crystal; space group; case; theory; remark; result; expt.
Sn₂PdAg; P4/mmm; -; BLYP; -; calculated energy band gap 0.0 eV; -
RhAg₂KF₆; R-3; -; PBEsol; -; "lowest zone-center optical phonon frequency (negative if imaginary) 54.74 cm-1; mean clamped-ion dielectric constant 3.166; static refractive index n(0) averaged over directions 1.779; Δn (n_e − n_o) -0.022"; -
BiVO₅; C2/c; -; PET-OMat-S (machine-learned potential); -; atomic volume 17 Å³ per atom; -
ordered MgSe₀.₂₅Te₀.₇₅; I-42m; +1.6% biaxial strain in (001), no Poisson relaxation; r2SCAN; without LO-TO splitting; highest phonon wavenumber at q = 0 (without LO–TO splitting) 282 cm-1; -
PbBaF₄; P4/mmm; -; r2SCAN; -; hole effective mass (harmonic mean over directions) 2.592 m_0; -
LaKS₂; P6₃/mmc; -; BEEF-vdW; -; lowest zone-center optical phonon frequency (negative if imaginary) -49.26 cm-1; -
CdCaOS; P6₃mc; -; PBEsol; -; atomic volume 19 Å³ per atom; -
Al₃CuAg; I4mm; -; PBEsol; -; "a-axis length 2.797 Å; lattice constant c 19.20 Å; crystal density 5.579 g/cc; mean NN distance 2.674 Å"; -
Ga₂Pd₂HfLa; P-3m1; -; PBEsol; -; ρ_0 × λ (∥ c) 13.95 10⁻¹⁶ Ω m²; -
Ti₂WHfSi₄; Pmm2; -; PBEsol; -; calculated energy band gap 0.0 eV; -
V₈N; Fm-3m; -; PBEsol; without LO-TO splitting; highest phonon wavenumber at q = 0 (without LO–TO splitting) 668 cm-1; -
zincblende HgSe; F-43m; -3% equibiaxial strain in (111); PBEsol; -; atomic volume 28 Å³ per atom; unstrained HgSe (F-43m): volume = 28.15 Å³/atom (diffraction)